First-principles data

SnB2TiO6 (R-3); SOGGA (remark: without LO-TO splitting); ω$_{max}$(Γ): 1210 1/cm
AlB2-type chromium diboride, (11$\bar{2}$0) in-plane biaxial strain of +1.5%; HSE06 (remark: without LO-TO splitting); ω$_{max}$(Γ): 927 1/cm
YCu$_{2}$Sn (Fm$\bar{3}$m); PET-OMAD-S (machine-learned potential) (remark: without LO-TO splitting); ω$_{max}$(Γ): 187 1/cm
Be$_{2}$Hg$_{2}$STe$_{3}$ (Pmm2), (001) in-plane biaxial strain of -3%; PET-OMAD-S+D3(BJ) (machine-learned potential) (remark: without LO-TO splitting); ω$_{max}$(Γ): 535 1/cm
half-Heusler VCoSn (F-43m); r2SCAN (remark: without LO-TO splitting); ω$_{max}$(Γ): 267 1/cm
ordered Sc$_{0.5}$Al$_{0.5}$N (R$\bar{3}$m), at 7.5 gigapascals; r2SCAN (remark: without LO-TO splitting); ω$_{max}$(Γ): 727 1/cm
AgInTe$_{2}$ (silver indium telluride) (R$\bar{3}$m); PBEsol (remark: without LO-TO splitting); ω$_{max}$(Γ): 129 1/cm [experiment: AgInTe2 (I-42d): highest zone-centre phonon 168 cm⁻¹ (far-infrared reflectivity)]
Ga$_{4}$Al$_{2}$P$_{3}$As$_{3}$ (P$\bar{4}$m2); r2SCAN (remark: without LO-TO splitting); ω$_{max}$(Γ): 442 1/cm
LaHfNbO$_{6}$ (P$\bar{3}$1c), (0001) in-plane biaxial strain of +1%; r2SCAN (remark: without LO-TO splitting); ω$_{max}$(Γ): 712 1/cm
Ti$_{6}$Al$_{3}$C$_{2}$N (Cm), (010) plane strained biaxially by +2.4%, remaining dimensions unchanged; r2SCAN (remark: without LO-TO splitting); ω$_{max}$(Γ): 671 1/cm
Sc$_{2}$ZnSi$_{2}$ (P4/mbm); MACE-MPA-0 (machine-learned potential) (remark: without LO-TO splitting); ω$_{max}$(Γ): 384 1/cm
GaSeF (P2$_{1}$/m); SevenNet-0+D3(BJ) (machine-learned potential) (remark: without LO-TO splitting); ω$_{max}$(Γ): 580 1/cm
Li$_{2}$AgBiCl$_{6}$ (R3); r2SCAN (remark: without LO-TO splitting); ω$_{max}$(Γ): 264 1/cm
Pd$_{7}$Ga (Fm$\bar{3}$m), with the lattice vectors of Pd$_{7}$Sn; GFN1-xTB (tight binding) (remark: without LO-TO splitting); ω$_{max}$(Γ): 214 1/cm
Cd$_{2}$Mg$_{2}$S$_{3}$Se (Pmm2), at 3 gigapascals; r2SCAN+D4 (remark: without LO-TO splitting); ω$_{max}$(Γ): 393 1/cm
InSn (P4/mmm); PBEsol+D3(BJ)-ATM (remark: without LO-TO splitting); ω$_{max}$(Γ): 110 1/cm
Ga$_{2}$InB$_{2}$P$_{5}$ (Cm); r2SCAN (remark: without LO-TO splitting); ω$_{max}$(Γ): 667 1/cm
V$_{3}$RuN (Pm$\bar{3}$m); HSE12s (remark: without LO-TO splitting); ω$_{max}$(Γ): 766 1/cm
HfNbW2C4 (Pmm2); PBEsol (remark: without LO-TO splitting); ω$_{max}$(Γ): 698 1/cm
zinc-blende GaN (F-43m), +0.75% uniaxial strain along [111]; PBEsol (remark: without LO-TO splitting); ω$_{max}$(Γ): 534 1/cm [experiment: unstrained GaN (F-43m): highest zone-centre phonon 552 cm⁻¹]
SnCd2SSe2 (P3m1); PET-MAD-S 1.6 (machine-learned potential) (remark: without LO-TO splitting); ω$_{max}$(Γ): 207 1/cm
AgAuCl4 (C2/c); PET-OMAD-S+D3(BJ) (machine-learned potential) (remark: without LO-TO splitting); ω$_{max}$(Γ): 351 1/cm
ZrFeRhGa (F$\bar{4}$3m), at 12 gigapascals; PBEsol (remark: without LO-TO splitting); ω$_{max}$(Γ): 250 1/cm
Sc2InAlN4 (C2/m); PET-MAD-S 1.6 (machine-learned potential) (remark: without LO-TO splitting); ω$_{max}$(Γ): 689 1/cm